At the HSE06 level, LiAsF6 (R-3, No. 148) (sheared by +3.38% between the [11-20] and [1-100] axes) shows a calculated direct gap E_g,dir of 7.552 eV. According to HSE06@PBE, Ge4SSe2Te (Pm, No. 6) has a calculated direct gap E_g,dir of 1.126 eV. According to HSE06@PBE, ZnGa2Se4 (Ama2, No. 40) (-0.5% equibiaxial strain in (001)) has a calculated direct gap E_g,dir of 1.753 eV. Measurements on unstrained ZnGa2Se4 (defective stannite, I-42m) find a band gap of 2.44 eV (single crystal, 0 K, temperature-dependent optical absorption). According to HSE06@PBE, α-MgSO4 has a calculated direct gap E_g,dir of 7.761 eV. At the PBE0@PBE level, BiSbS3 (R3m, No. 160) shows a calculated direct gap E_g,dir of 1.315 eV. According to HSE06@PBE, MgSnO2 (P4mm, No. 99) has a calculated direct gap E_g,dir of 2.779 eV. According to HSE06@PBE, CsLaO2 (P4mm, No. 99) has a calculated direct gap E_g,dir of 2.899 eV. At the HSE06@PBE level, LiC (Immm, No. 71) shows a calculated direct gap E_g,dir of 4.534 eV.